DFT results

Task: estimate the BLYP result for ilmenite nickel(II) titanate (space group R-3, no. 148) (remark: of the electrons alone, at long wavelengths).
Answer: index of refraction 2.82 and birefringence δ 0.161

Experiment gives CeAl2 (Fd-3m) a bulk modulus of 62 GPa (C15 Laves, powder, 298 K, Murnaghan fit below 15 GPa, helium medium, high-pressure XRD).
Q: What does DFT (PBEsol) give for cerium dialuminide (space group Fd-3m, no. 227)?
A: The bulk modulus B is 78 GPa.

Q: What does LAK give for Bi2Mo2O9 (space group P21/c, no. 14)?
A: The formation enthalpy is -1.95 eV/atom.

In experiments on Yb2CdS4 (Fd-3m), the volume is 24.24 Å³/atom (diffraction).
Task: estimate the optB86b-vdW result for Yb2CdS4 thiospinel.
Answer: atomic volume 24.4 Å3/atom

Measurements on ZnSe (F-43m) find a volume of 22.55 Å³/atom (diffraction).
Q: What does HSEsol give for sphalerite zinc(II) selenide?
A: The atomic volume is 22.4 Å3/atom.

When CaBi2 (Cmcm) is measured, the Debye temperature is 157 K (orthorhombic ZrSi2 type, single crystal, calorimetric, low-temperature specific heat in 500 Oe).
Q: What does r²SCAN0 give for CaBi2 (space group Cmcm, no. 63)?
A: The Debye characteristic temperature is 150 K.

Measurements on NaAsSe2 (gamma, monoclinic Pc) find a band gap of 1.87 eV (powder, 300 K, diffuse reflectance).
Task: estimate the revPBE result for NaAsSe2 (space group Pbca, no. 61).
Answer: calculated E_g 1.34 eV

Task: estimate the BEEF-vdW result for Bi4GeTe7 (space group P-3m1).
Answer: atomic volume 36.0 Å3/atom